First-principles data

[r2SCAN meta-GGA] Co2TaHfH6 in No. 38: formation energy from the elements = -0.2 eV/atom
[DFT (PBE)] Sc3MnSi6 in Cmcm: formation energy from the elements = -0.6 eV/atom
[r2SCAN meta-GGA] InCu2Ti2 in No. 139: formation energy from the elements = -0.1 eV/atom
[r2SCAN meta-GGA] AlCrTi in No. 74: formation energy from the elements = -0.2 eV/atom
[r2SCAN meta-GGA] SnGa2Rh5 in No. 55: formation energy from the elements = -0.5 eV/atom
[DFT (PBE)] Fe5B2 in No. 15: formation energy from the elements = -0.2 eV/atom
[r²SCAN+rVV10] BiEu3N in No. 221: formation energy from the elements = -1.2 eV/atom
[r2SCAN meta-GGA] IrMgSr2O6 in No. 12: formation energy from the elements = -2.3 eV/atom
[r2SCAN meta-GGA] spinel cadmium indate, no spin: formation energy from the elements = -1.7 eV/atom
[r2SCAN meta-GGA] Ca9Rb2Se9 in No. 129: formation energy from the elements = -2.0 eV/atom
[r2SCAN meta-GGA] Li2Ag2SnTe4 in Ccce: formation energy from the elements = -0.5 eV/atom
[r²SCAN+U+rVV10] BeMnO2 in P-4m2: formation energy from the elements = -2.4 eV/atom
[r²SCAN+rVV10] Cs4SnCl6 in P4/mnc: formation energy from the elements = -2.0 eV/atom
[r2SCAN meta-GGA] NaSr2OsO6 in P21/c: formation energy from the elements = -2.2 eV/atom
[r2SCAN meta-GGA] MnCoCuSe4 in No. 74: formation energy from the elements = -0.5 eV/atom
[r2SCAN meta-GGA] NaMgF3 in P213: formation energy from the elements = -3.5 eV/atom [experimental value: NaMgF3 (Pnma): formation enthalpy = -1702 kJ/mol, or -3.527 eV/atom (powder, 298 K, precipitation calorimetry)]